{"formula": "CaScNi2Al4(010)", "sg": "Amm2", "case": "film thickness 8.0 Å", "xc": "HSE06", "density of electronic states g(E) within roughly 0.2 eV on either side of the Fermi level [states/eV per atom]": 0.480}
{"formula": "WMo2S5Te", "sg": "P3m1", "case": "neutral Mo-on-W antisite, 63-atom cell", "xc": "r²SCAN+rVV10", "theoretical highest occupied to lowest unoccupied eigenvalue gap [eV]": 0.055}
{"formula": "LaRhGa3", "sg": "I4mm", "case": "(100) surface, 6.4 Å film", "xc": "PBEsol", "surface energy per unit area [J m-2]": 1.28}
{"formula": "AuGa(11-20)", "sg": "P6_3/mmc", "case": "film thickness 9.6 Å", "xc": "PBEsol", "electron work function [eV]": 4.49}
{"formula": "InTe", "case": "neutral vacant In site in a sheet, 36-atom supercell, In-rich conditions", "xc": "PBEsol", "formation enthalpy [eV]": 1.52}
{"formula": "RhNi3Si2(010)", "sg": "Pmc2_1", "case": "film thickness 13.8 Å", "xc": "WC", "electron work function [eV]": 4.55}
{"formula": "NiAl", "sg": "P3m1", "measured": "NiAl (Pm-3m): volume = 11.96 Å³/atom (diffraction)", "xc": "PBEsol", "V/N [Å³/atom]": 12.5}
{"formula": "TaNb2Si4Ge2", "sg": "P1", "xc": "r2SCAN", "ΔHf [eV/atom]": -0.42}
{"formula": "Cu4ZnAl3", "sg": "Pmma", "case": "neutral Zn vacancy, 32-atom cell, from the pure elements", "xc": "PET-OMat-S (machine-learned potential)", "formation enthalpy [eV]": 0.85}
{"formula": "chalcopyrite CuAlSe2", "case": "Sn substitutional on Se, substitution level 1/16", "xc": "optB88-vdW", "remark": "doubtful: it includes the strain energy of another functional's geometry", "substitutional energy [eV]": 2.91}
{"formula": "Pt3Ag2(10-11)", "sg": "R-3m", "case": "film thickness 7.2 Å", "xc": "vdW-DF-C09", "density of electronic states g(E) within roughly 0.2 eV on either side of the Fermi level [states/eV per atom]": 1.101}
{"formula": "ErSeI", "sg": "Pmmn", "case": "ultrathin sheet, 2-layer-thick film", "xc": "rVV10", "remark": "not the ground state; doubtful: the cells may be in different spin or electronic states, so their differences needn't come from the stated change", "electron affinity [eV]": 6.18}